[DFT-r2SCAN] KBeB₃N₄ in Pmm2, orthorhombic: formation energy per atom = -1.24 eV atom⁻¹
[PET-MAD, anharmonic (SCPH), on a structure that the potential relaxed and DFT didn't] Ca₂Ti₃O₈ in C2/m, monoclinic, temperature: 300: static frequency of the softest supercell mode at room temperature from SCPH with an MLIP = 69 cm⁻¹, lowest cell-doubling ω_static (SCPH, 300 K, MLIP) = 78 cm⁻¹, anharmonicity metric σ_A (MLFF-based SCPH, T = 300 K) = 0.26, MLIP-based SCPH lattice vibrational free energy at room temperature = 47.5 meV/atom, onset temperature of phonon stability (SCPH, ML potential) = 0.0 K
[DFT-r2SCAN] RbTlI2Br2 in I4mm (remark: without LO-TO splitting): maximum zone-center phonon frequency (no LO-TO splitting) = 175 cm⁻¹
[HSE06+D3] Cs₂AgBiCl₆ double perovskite in Fm3̄m, cubic: formation energy per atom = -1.56 eV atom⁻¹
[r²SCAN+rVV10] RbTlP2Se6 in Imm2: low-frequency dielectric constant = 14.6
[DFT-r2SCAN] post-titanite CaGe₂O₅: low-frequency dielectric constant = 10.1; vs lab value: CaGe2O5 (phase not stated): static permittivity 10.9 (ceramic, at 10 GHz)
[DFT-PBE] PtAl in P6̄m2, hexagonal: atomic volume = 15.3 Å3/atom
[DFT-r2SCAN] BaCo₂Ga₉ in P6/mmm, hexagonal: atomic volume = 17.5 Å3/atom
[DFT-r2SCAN] SrAlSnH in P3m1, trigonal: formation energy per atom = -0.55 eV atom⁻¹
[DFT-PBEsol] RbAgCd4As2 in R-3m: electrical resistivity of a square nanowire 8 nm wide at room temperature = 24.1 uOhm cm
[r²SCAN+U] Nd2CoGaO6 in R-3, no spin: formation energy per atom = -2.76 eV atom⁻¹
[DFT-PBEsol] CaNbB₄ in P6/mmm, hexagonal: magnetic moment = 0.00 Bohr magnetons per atom
[DFT-r2SCAN] Li₂Mg₂In in R3̄m, rhombohedral: formation energy per atom = -0.19 eV atom⁻¹
[r²SCAN+rVV10] SrPdCl₆ in R3̄m, rhombohedral: electron DOS mass = 2.84 m_0, m*_e along the lightest axis = 0.32 m_0, heaviest principal electron mass = 0.48 m_0, vertical energy gap from the conduction band edge to the next band up = 0.00 eV, hole density-of-states effective mass = 1.79 m_0, effective hole mass m_h* along the direction of smallest mass = 1.37 m_0
[DFT-r2SCAN] SiSe₂ in I4̄2d, tetragonal: formation energy per atom = -0.51 eV atom⁻¹; vs lab value: SiSe2 (phase not stated): formation enthalpy -177.6 kJ/mol (single crystal, 298.15 K, fluorine combustion calorimetry)
[DFT-HSE06] Ba₂CaSeO₆ in Fm3̄m, cubic: computed band gap = 4.26 eV
[DFT-r2SCAN] Cs₂CaZn₂Te₄ in Ibam, orthorhombic: density ρ = 4.44 g cm⁻³, atomization energy per atom = 2.82 eV atom⁻¹
[DFT-PBEsol] CaPdH in P4/mmm, tetragonal: electron-phonon-coupling-weighted log-average phonon energy = 26.9 meV, product λ⟨ω²⟩ of EPC constant and mean square phonon frequency = 1675 meV²
[DFT-r2SCAN] CaSiF6 in R3: low-frequency dielectric constant = 9.8
[DFT-r2SCAN] PaRuB₂ in Pnma, orthorhombic: rms Fermi velocity = 2.16 10⁵ m/s
[r²SCAN+rVV10] Hf2Cl7 in C2 (remark: without LO-TO splitting): maximum zone-center phonon frequency (no LO-TO splitting) = 376 cm⁻¹
[r²SCAN+rVV10] RbBS4 in C2/c: computed minimum vertical gap between the valence and conduction bands = 2.44 eV
[r²SCAN, from the optical spectrum] Zr₃Te in I4̄, tetragonal, wavelength: 633, thickness: 10: free-carrier plasma frequency ω_p = 1.39 eV
[vdW-DF3-opt2] Hg₂PO₃F in Cm, monoclinic: atomic volume = 17.9 Å3/atom; vs lab value: Hg2PO3F (Ibam): volume 17.48 Å³/atom (298 K, diffraction)